Computed values

compound & symmetry & system & theory & remark & result & lab value \\
\hline
Cu2CdSiSe2S2 & C2, no. 5 & V_Se & r2SCAN with HSE06 band edges & - & ε(+2/0) − Ev 0.30 eV; Ec − ε(+2/0) 1.56 eV; ε(0/−1) − Ev 1.73 eV; Ec − ε(0/−1) 0.14 eV & - \\
low-temperature La2WO6 & - & Ho_La, site 4a at 0.07 0.08 0.92, in the growth that favours it most & r2SCAN with HSE06 band edges & further charges may be stable & defect formation energy at the valence band maximum (q = 0) 0.33 eV & - \\
LiNbO3-type ZnGeO3 & - & Ge_i & r2SCAN with HSE06 band edges & - & ε(+2/+1) − Ev 3.25 eV; Ec − ε(+2/+1) 0.42 eV; ε(+1/0) − Ev 3.45 eV; Ec − ε(+1/0) 0.23 eV & - \\
vaesite (NiS2) & - & - & DFT (r2SCAN) & - & V/N 15 A^3/atom & volume = 15.24 Å³/atom (135 K, diffraction) \\